Computed values

Cs$_{3}$Tl$_{4}$Ca$_{2}$Cl$_{11}$ (Imm2) / r2SCAN+rVV10 / volume 33.3 Å³ per atom
Na$_{2}$Ag (I4/mcm) / DFT (r2SCAN) / volume 26.6 Å³ per atom
Zn3WN4 (P-43m) / DFT (r2SCAN) / volume 12.1 Å³ per atom
hexagonal Na$_{3}$P (P6$_{3}$/mmc) / DFT (r2SCAN) / volume 22.9 Å³ per atom [observed: volume = 23.32 Å³/atom (165 K, diffraction)]
LiZn$_{3}$SbSe$_{2}$ (Imm2) / hybrid DFT (HSE06) / volume 22.6 Å³ per atom
ScAuGe (P-6m2) / DFT (r2SCAN) / volume 18.6 Å³ per atom [observed: ScAuGe (P63mc): volume = 18.34 Å³/atom (diffraction)]
ScCuSi (Cmcm) / DFT (r2SCAN) / volume 15.7 Å³ per atom
LiSc(TeO$_{3}$)$_{2}$ (R3) / DFT (r2SCAN) / volume 15.9 Å³ per atom
NiPdAs (P$\bar{6}$2m) / DFT (r2SCAN) / volume 13.8 Å³ per atom
Li$_{3}$Pd$_{2}$Pt (P$\bar{6}$m2) / rev-vdW-DF2 / volume 13.8 Å³ per atom
TbAgTe$_{2}$ (P$\bar{4}$2$_{1}$m) / DFT (r2SCAN) / volume 30.0 Å³ per atom
MgGa$_{2}$As$_{2}$Se$_{4}$ (P$\bar{3}$m1) / optB86b-vdW / volume 24.6 Å³ per atom
TiPN$_{3}$ (C2/c) / DFT (r2SCAN) / volume 10.5 Å³ per atom
monoclinic Li$_{2}$TiO$_{3}$ / r2SCAN+rVV10 / volume 8.7 Å³ per atom [observed: volume = 8.86 Å³/atom (diffraction)]
LaBeO(BO$_{3}$) (P2$_{1}$/c) / DFT (r2SCAN) / volume 12.5 Å³ per atom
YPt$_{2}$Be$_{2}$C (I4/mmm) / DFT (r2SCAN) / volume 14.1 Å³ per atom
PtCdSn (P4/nmm) / DFT (r2SCAN) / volume 22.0 Å³ per atom
NbTcO$_{6}$ (R3) / r2SCAN+rVV10 / volume 12.8 Å³ per atom
4H-SnSe$_{2}$ / HSE06+D3 / volume 24.6 Å³ per atom [observed: SnSe2 (P-3m1): volume = 25.74 Å³/atom (diffraction)]
Zn2SnO4 (P4122) / DFT (r2SCAN) / volume 11.6 Å³ per atom
Sr$_{2}$Pt$_{2}$Be (Immm) / DFT (r2SCAN) / volume 22.3 Å³ per atom
K$_{4}$CO$_{4}$ (I$\bar{4}$) / DFT (r2SCAN) / volume 16.2 Å³ per atom
YPt$_{2}$Al$_{2}$ (I4/mmm) / DFT-PBE / volume 18.8 Å³ per atom
ordered AgBr$_{0.5}$Cl$_{0.5}$ (R$\bar{3}$m) / vdW-DF-cx / volume 21.9 Å³ per atom